DFT results

Measurements on undoped ZnO (P63mc) find a band gap of 3.2 eV (bulk). When Ge at the Zn position in rock-salt ZnO (No. 225) (1 of 16 replaced) is calculated with HSE06 (remark: doubtful), the calculated maximum gap around the Fermi energy is 1.059 eV. When Cs6Na3Ir3OCl17 (No. 1) is calculated with HSE06, the calculated maximum gap around the Fermi energy is 2.179 eV, the calculated occupied-unoccupied gap is 2.179 eV and the maximum local spin moment is 0.549 μ_B. When GaAl5N5P (No. 8) is calculated with WC, the calculated maximum gap around the Fermi energy is 0.525 eV and the calculated occupied-unoccupied gap is 0.525 eV. As measured, undoped CdSiAs2 (I-42d) has a band gap of 1.6 eV. When Ru at the Cd position in chalcopyrite CdSiAs2 (1 of 10 replaced) is calculated with HSE06, the calculated maximum gap around the Fermi energy is 0.801 eV, the calculated occupied-unoccupied gap is 0.801 eV, the total magnetization of the cell is 2 μ_B and the maximum local spin moment is 1.290 μ_B. We ran HSE06 on Sb at the Se position in SrLaAgSeTe2 (No. 63) (1 of 6 replaced) and found that its calculated maximum gap around the Fermi energy is 1.240 eV and its calculated occupied-unoccupied gap is 0.000 eV. In experiments on undoped ZnSnP2 (I-42d), the band gap is 1.68 eV. We ran HSE06 on N at the P position in chalcopyrite-type ZnSnP2 (1 of 16 replaced) and found that its calculated maximum gap around the Fermi energy is 1.164 eV and its calculated occupied-unoccupied gap is 1.164 eV. As measured, MgTa2O6 (P42/mnm) has an optical gap of 4.28 eV (at an unstated temperature, from the absorption edge in transmission, on a single crystal). We ran r2SCAN on Mo substituting for Mg in MgTa2O6 (P42/mnm) (1 in 4) and found that its calculated maximum gap around the Fermi energy is 1.903 eV and its calculated occupied-unoccupied gap is 0.151 eV. We ran HSE06 on GaAl7As4Sb4 (R3) and found that its calculated maximum gap around the Fermi energy is 0.579 eV and its calculated occupied-unoccupied gap is 0.579 eV.